Q: What does r2SCAN+rVV10 give for the (100) surface of IrCoGeSi (P21) (4.6 Å film) (remark: doubtful)?
A: The WF is 4.73 eV.

Task: estimate the r2SCAN+SOC result for a (110) film of AgSe (about 10 Å thick, with Br for the outermost Se).
Answer: WF 6.04 eV

Q: What does PBE+D3(BJ) give for a free-standing 2D crystal of trigonal GaScO₃ (gallium scandium oxide) (P3m1, no. 156) (4 ML) (remark: doubtful: the k-mesh, or the interpolation on it, may be too coarse)?
A: The WF is 4.19 eV.

Task: estimate the PBEsol result for the (100) surface of Ga2AlSb3 (Imm2) (6.5 Å film).
Answer: WF 4.77 eV

Experiment gives CrSi2 (P6222) a work function of 3.9 eV (approximate mid-value of reported values).
Task: estimate the PBEsol result for the C40 chromium disilicide (0001) surface (10.5-Å-thick slab).
Answer: WF 4.33 eV

In experiments on C (graphene, P63/mmc), the work function is 4.31 eV (monolayer, film, 300 K, scanning Kelvin probe microscopy with gold-calibrated tip).
Q: What does r2SCAN+rVV10 give for a free-standing 2D crystal of graphite (carbon) (P6₃/mmc, no. 194) (4 ML) (remark: doubtful)?
A: The WF is 4.36 eV.

Task: estimate the PBE result for the orthorhombic CoNiGeSi (010) surface (Pmn2₁, no. 31) (5.3-Å-thick slab).
Answer: WF 4.71 eV

In the lab, ZrC (Fm-3m) shows a work function of 3.8 eV.
Task: estimate the PW91 result for the (110) surface of rock-salt ZrC (Fm-3m) (9.9 Å film).
Answer: WF 3.27 eV

Q: What does r²SCAN give for the (001) surface of orthorhombic ThPd intermetallic (Pnma, no. 62) (8.7-Å-thick slab)?
A: The WF is 3.03 eV.

Task: estimate the PBEsol result for the (10-10) surface of rhombohedral NiPt intermetallic (R-3m, no. 166) (6.2-Å-thick slab).
Answer: WF 5.31 eV

Q: What does r²SCAN give for the (10-10) surface of trigonal CoCuSn₂ intermetallic (P-3m1, no. 164) (13.8-Å-thick slab)?
A: The WF is 4.30 eV.

Q: What does PBE give for the (010) surface of FeAs2 (Pnnm) (9.0 Å film) (remark: doubtful)?
A: The WF is 4.93 eV.